Simulation summary

* As2Ga3Sb (P3m1, trigonal): HSE06 calculated bandgap 0.3 eV
* monoclinic Cu2S3Si, [010]–[100] shear strain: +3.6%: GLLB-SC calculated bandgap 2.8 eV [experiment: unstrained Cu2S3Si (Cc): band gap = 2.56 eV (powder)]
* ordered Sn0.5Ge0.5 (Imm2, orthorhombic), [010]–[100] shear strain: +3.38%: SOGGA calculated bandgap 0.0 eV
* HfIn3Nb2Ti6 (Cmmm, orthorhombic), under biaxial strain of +1.2% in the (001) plane: HSE06 calculated bandgap 0.0 eV
* D022 VNi3 (I4/mmm), +0.8% uniaxial strain along [001]: r²SCAN calculated bandgap 0.0 eV
* Cd3Pt2 (P-3m1, trigonal): HSE03 calculated bandgap 0.0 eV
* Hf3Pd2Zn (P4mm, tetragonal): optB86b-vdW calculated bandgap 0.0 eV
* CdMg2O3 (P-3m1, trigonal), pressurized to 6 GPa: AM05 calculated bandgap 2.2 eV
* ordered Cu2SiS2Te0.5Se0.5 (Cm, monoclinic): evGW0@r2SCAN calculated bandgap 1.1 eV
* ordered In0.75Ga0.25P0.75As0.25 (Cm, monoclinic), under biaxial strain of +1.2% in the (001) plane: DSH calculated bandgap 1.1 eV
* pyrite-type palladium pernitride: SCAN calculated bandgap 0.2 eV
* tetragonal tungsten(VI) oxide (P4/ncc, tetragonal), +3% [110] uniaxial strain: HSE06 calculated bandgap 1.7 eV [experiment: unstrained WO3 (P21/c): band gap = 2.8 eV (approximate)]
* As3CdGeIn2Sb (Cm, monoclinic), uniaxial strain ∥ [010]: +1.5%, transverse dimensions constant: B3LYP+SOC (remark: doubtful) calculated bandgap 0.4 eV
* ordered In0.5Al0.5P0.5As0.5 (Pmm2, orthorhombic), uniaxial strain ∥ [001]: +1.5%, transverse dimensions constant: M05 calculated bandgap 2.3 eV
* MoRe2Ti (Fm-3m, cubic): HSE06 calculated bandgap 0.0 eV
* ordered Zn0.75Cd0.25S0.5Se0.5 (Cm, monoclinic): M06-SX calculated bandgap 2.5 eV
* Mg2Sn2PAs3 (C2): LDA (VWN) calculated bandgap 0.5 eV
* CGeSn4 (Cm, monoclinic), pressurized to 1.5 GPa: LDA calculated bandgap 0.0 eV
* BaPbSr2Te4 (P2/m, monoclinic): GW (G0W0 from PBEsol) calculated bandgap 2.5 eV
* AgAlNi2O4 (I-42m, tetragonal): r2SCAN+rVV10 (remark: doubtful: the run may have ended in a false, metastable or unconverged electronic or spin state) calculated bandgap 0.0 eV
* BiScZr (I4/mmm, tetragonal): HSE06 calculated bandgap 0.0 eV
* RhTi2 (I4/mmm, tetragonal): HISS calculated bandgap 0.0 eV [experiment: RhTi2 (phase not stated): band gap = 0 eV (a metal, no gap)]
* ordered MgZn0.5Cd0.5HfO4 (Imm2, orthorhombic): PBE0 calculated bandgap 5.4 eV
* bcc molybdenum, under biaxial strain of +1.6% in the (110) plane: HSE06 calculated bandgap 0.0 eV [experiment: unstrained Mo (Im-3m): band gap = 0 eV (a metal, no gap)]